Within SevenNet-l3i5 (machine-learned potential), LaYNb₂O₈ (No. 3) is found to have a V/N of 13.4 Å3/atom. Within PET-MAD-S 1.6 (machine-learned potential), YScN2 (P4/mmm) is found to have a V/N of 13.1 Å3/atom. Within PBEsol, PdSe2 (Pa-3) is found to have a V/N of 19.4 Å3/atom. Experimentally, PdSe2 (Pbca) has a volume of 21.20 Å³/atom (diffraction). Within MACE-MPA-0 (machine-learned potential), FeNiB₂ (No. 31) is found to have a V/N of 7.9 Å3/atom.